Computed values

1. RbLiMn<sub>3</sub>O<sub>6</sub> (C2): SevenNet-0+D3(BJ) (machine-learned potential) lowest optical phonon at the zone centre (negative if imaginary) -149.9 cm⁻¹
2. PdPtSi<sub>2</sub> (P2<sub>1</sub>/m), -0.5% uniaxial strain along [010]: PET-OMat-S (machine-learned potential) energy relative to the unstrained cell 0.146 meV/atom, uniaxial stress, positive in tension -0.609 GPa
3. Zr<sub>2</sub>PdNi (P4/mmm): PBE energy of formation -0.47 eV per atom
4. Zr<sub>2</sub>S<sub>3</sub>Se (P3m1): PBE+D3(BJ) density 4.410 g/cm³, mean distance to the nearest neighbour 2.577 Å, lattice constant a 3.660 Å, lattice constant c 11.61 Å, mean distance from the Zr site to its 6 nearest neighbours 2.589 Å
5. YH2F (P4/mmm), at 1.5 GPa: r2SCAN theoretical band gap 2.88 eV
6. YCoAl<sub>4</sub> (Cmcm): PBE volume 17.2 Å³ per atom
7. SiO<sub>2</sub> (I4<sub>1</sub>/amd): PBEsol (remark: doubtful: it includes the strain energy of another functional's geometry) energy relative to the I-42d structure 131.8 meV/atom
8. BPO<sub>4</sub> (P1): PBE0@PBE theoretical smallest direct gap 8.560 eV
9. CuAlCl<sub>4</sub> (P-42c), +1% uniaxial strain along [001], other dimensions held: PBEsol mean distance to the nearest neighbour 2.183 Å, shortest distance from Cl to its first shell of neighbours 2.159 Å, longest distance from Cl to its first shell of neighbours 2.300 Å
10. TiTaVSi<sub>6</sub> (P2): vdW-DF-cx (remark: doubtful: it includes the strain energy of another functional's geometry) energy of formation -0.56 eV per atom
11. tetragonal PbTiO<sub>3</sub>, -1% biaxial strain in the (001) plane: r2SCAN (remark: without LO-TO splitting) top optical phonon 754 cm⁻¹ [lab value: unstrained PbTiO3 (tetragonal perovskite, P4mm): highest zone-centre phonon = 626.8 cm⁻¹ (ceramic, 300 K, unpolarised Raman)]
12. CaMg<sub>2</sub>PBi (P3m1), +1.2% biaxial strain in the (11-20) plane: MACE-MPA-0+D3(BJ) (machine-learned potential) lowest optical phonon at the zone centre (negative if imaginary) 100.4 cm⁻¹
13. Fe<sub>4</sub>Co<sub>3</sub>Pt (P4/mmm): EAM (force field) (remark: doubtful: it relaxed to a cell whose proportions differ from the given one's by over 8%) elastic constant C44 127.9 GPa
14. Ca5ZnO6 (P-6m2), -1.5% biaxial strain in the (0001) plane: PBE (remark: doubtful) hole mass (harmonic mean over directions) 4.221 m_e
15. V<sub>2</sub>SSe<sub>3</sub> (P3m1), -1% biaxial strain in the (0001) plane: LDA net moment 0.14 μB per atom
16. Sc<sub>5</sub>AlN<sub>6</sub> (C2/m): PET-OMat-S (machine-learned potential) energy of formation -1.80 eV per atom
17. ZrSi<sub>5</sub>N<sub>8</sub> (I-4): GFN1-xTB (tight binding) (remark: without LO-TO splitting) top optical phonon 839 cm⁻¹
18. hexagonal diamond (C): PBEsol lowest optical phonon at the zone centre (negative if imaginary) 518.4 cm⁻¹
19. Pb<sub>7</sub>Bi<sub>4</sub>Se<sub>13</sub> (C2/m), +0.5% uniaxial strain along [100]: LDA hole mass (harmonic mean over directions) 1.376 m_e, energy relative to the unstrained cell 0.096 meV/atom, uniaxial stress, positive in tension 0.226 GPa
20. Bi4PO4I (C2/m): PBEsol shortest distance from Bi to its first shell of neighbours 2.209 Å, longest distance from Bi to its first shell of neighbours 2.418 Å
21. Mn<sub>3</sub>FeP<sub>8</sub> (P2/m): PBE lattice constant a 5.049 Å, lattice constant b 2.722 Å, lattice constant c 11.51 Å, β of the conventional cell 90.10 °
22. Al<sub>2</sub>AsSb (P3m1): PBE hole mass (harmonic mean over directions) 0.234 m_e
23. Li2SrGa2 (I4/mmm), +2% biaxial strain in the (001) plane: PBE density of states within about 0.2 eV of the Fermi level 0.313 states/eV per atom, energy relative to the unstrained cell 3.144 meV/atom, mean in-plane stress, positive in tension 1.058 GPa
24. orthorhombic GeS (Pnma): B3LYP theoretical smallest direct gap 2.586 eV [lab value: smallest direct gap = 1.59 eV (single crystal, 295 K, photoreflectance)]